Computed values

Within PBEsol0, ZrTiO4 (space group Pmmn) is found to have a computed E<sub>g</sub> of 4.50 eV. Experimentally, ZrTiO4 (alloy, Pbcn) has a band gap of 3.65 eV (diffuse reflectance at room temperature).